Calculated properties

DFT-LDA gives Pb2SeTe (space group C2/m) a calculated band gap of 0.44 eV. When PbSe0.5Te0.5 (alloy, Fm-3m) is measured, the band gap is 0.3 eV (300 K, optical gap). MGGAC predicts that KTlCdSiS4 (space group I222) has a calculated band gap of 3.61 eV.